DFT results

Crystal & Space group & System & Method & Remark & Result & experiment \\
\hline
AsVO$_4$ & Cmcm, orthorhombic & - & WC & - & max. atomic spin moment m$_s$ 1.451 Bohr magnetons & - \\
ScV$_5$Si$_5$ & C2/m, monoclinic & - & GGA-PBE & - & max. atomic spin moment m$_s$ 0.000 Bohr magnetons & - \\
AuFeOTe & Cmme, orthorhombic & - & GGA-PBE & - & max. atomic spin moment m$_s$ 3.168 Bohr magnetons & - \\
CdMnSeTe & Cm, monoclinic & -0.75% axial strain in the [100] direction & DFT-LDA & - & max. atomic spin moment m$_s$ 4.168 Bohr magnetons & - \\
Li$_4$MnCo$_3$O$_8$ & R$\bar{3}$m, rhombohedral & -1% (0001) biaxial strain & GGA-PBEsol & - & max. atomic spin moment m$_s$ 2.275 Bohr magnetons & - \\
PtNiAu$_2$ & P2/m, monoclinic & at the lattice parameters of PtPdAu$_2$ & GGA-PBE & - & max. atomic spin moment m$_s$ 0.640 Bohr magnetons & - \\
AgV$_2$TiF$_{11}$ & C2/m, monoclinic & - & PBE+U & - & max. atomic spin moment m$_s$ 1.880 Bohr magnetons & - \\
Sr3FeNiO6 & R-3c & - & r²SCAN & - & max. atomic spin moment m$_s$ 4.050 Bohr magnetons & - \\
FeNbO$_4$ & Cmmm, orthorhombic & magnetic moments reversed on every other (010) plane & LAK & - & max. atomic spin moment m$_s$ 4.169 Bohr magnetons & - \\
Ta$_3$VS$_{10}$ & P4mm, tetragonal & at 4 gigapascals & GGA-PBE & doubtful & max. atomic spin moment m$_s$ 0.292 Bohr magnetons & - \\
EuNi5As3 & Cmcm & - & PBE+U & - & max. atomic spin moment m$_s$ 6.710 Bohr magnetons & - \\
EuLa$_3$Rh$_2$Al$_{14}$ & Imm2, orthorhombic & - & PBE+U & - & max. atomic spin moment m$_s$ 6.710 Bohr magnetons & - \\
ordered FeS$_{0.5}$Se$_{0.5}$ & P2$_1$/m, monoclinic & - & GGA-PBEsol & - & max. atomic spin moment m$_s$ 2.524 Bohr magnetons & - \\
PtFe & Pm$\bar{3}$m, cubic & at the lattice parameters of CoFe & GGA-PBE & - & max. atomic spin moment m$_s$ 2.469 Bohr magnetons & unstrained PtFe (CuAuI type, P4/mmm): ordered moment = 2.8 μB (for Fe, 300 K, ordered, moment parallel to c, neutron diffraction) \\
lacunar spinel V$_4$GaS$_8$ & F$\bar{4}$3m, cubic & +2.4% axial strain in the [001] direction & GGA-PBEsol & - & max. atomic spin moment m$_s$ 1.071 Bohr magnetons & V4GaS8 (R3m): ordered moment = 0.3 μB (for V, the larger of two sites' moments, at 1.5 K, by neutron diffraction, on a powder) \\
Cs$_4$Cu$_3$NiF$_{12}$ & Im$\bar{3}$m, cubic & - & PBE+U & - & max. atomic spin moment m$_s$ 1.820 Bohr magnetons & - \\
HfVO$_4$ & P$\bar{4}$m2, tetragonal & at the lattice parameters of HfSnO$_4$ & GGA-PBE & - & max. atomic spin moment m$_s$ 1.055 Bohr magnetons & - \\
ScBi$_2$FeO$_6$ & R3, rhombohedral & -1.2% (0001) biaxial strain & GGA-PBEsol & - & max. atomic spin moment m$_s$ 3.937 Bohr magnetons; strain-induced change in total energy 3.687 meV per atom; mean biaxial stress (tension positive) -3.596 GPa & - \\
Ti$_3$VO$_8$ & C2/m, monoclinic & +1.5% (100) biaxial strain & GGA-PBEsol & - & max. atomic spin moment m$_s$ 0.683 Bohr magnetons; strain-induced change in total energy 4.516 meV per atom; mean biaxial stress (tension positive) 4.791 GPa & - \\
olivine LiNiPO$_4$ & - & - & HSEsol & not the ground state & max. atomic spin moment m$_s$ 1.746 Bohr magnetons & ordered moment = 2.2 μB (olivine, for Ni) \\
ScNiSi$_3$ & Cmmm, orthorhombic & - & GGA-PBE & - & max. atomic spin moment m$_s$ 0.000 Bohr magnetons & - \\
LiFeO2 & I41/amd & - & GGA-PBEsol & doubtful & max. atomic spin moment m$_s$ 3.527 Bohr magnetons & LiFeO2 (tetragonal, I41/amd): ordered moment = 4.5 μB (for Fe, 77 K) \\
Mn$_2$Ru$_2$O$_7$ & Fd$\bar{3}$m, cubic & - & PBE+U & - & max. atomic spin moment m$_s$ 4.550 Bohr magnetons & - \\
GdNiGeSi$_2$ & P2/m, monoclinic & - & PBE+U & - & max. atomic spin moment m$_s$ 6.900 Bohr magnetons & - \\
Li3Fe3PdO8 & R-3m & -1.6% biaxial strain in the (0001) plane & r²SCAN & - & max. atomic spin moment m$_s$ 4.104 Bohr magnetons; strain-induced change in total energy 5.751 meV per atom; mean biaxial stress (tension positive) -5.613 GPa & - \\
K2FeSi2O6 & C2221 & - & PBE+U & - & max. atomic spin moment m$_s$ 3.710 Bohr magnetons & - \\
MnVAs$_2$Br$_2$ & Pm, monoclinic & [010]–[001] shear strain: +1.5% & GGA-PBEsol & - & max. atomic spin moment m$_s$ 2.952 Bohr magnetons; strain-induced change in total energy 0.438 meV per atom; shearing stress (τ) 0.465 GPa & - \\
K$_2$CoPtF$_6$ & P4/mmm, tetragonal & - & DFT-LDA & - & max. atomic spin moment m$_s$ 2.475 Bohr magnetons & - \\
Fe$_4$O$_3$F$_5$ & Amm2, orthorhombic & -2.25% axial strain in the [010] direction & r²SCAN & - & max. atomic spin moment m$_s$ 4.054 Bohr magnetons & - \\
CsMnP$_3$O$_9$ & P$\bar{6}$c2, hexagonal & - & PBE+U & - & max. atomic spin moment m$_s$ 4.670 Bohr magnetons & - \\
K$_4$Ni$_3$ZnF$_{12}$ & Im$\bar{3}$m, cubic & - & PBE+U & - & max. atomic spin moment m$_s$ 1.840 Bohr magnetons & - \\
Li$_2$CaVF$_8$ & I$\bar{4}$, tetragonal & - & PBE+U & - & max. atomic spin moment m$_s$ 1.040 Bohr magnetons & - \\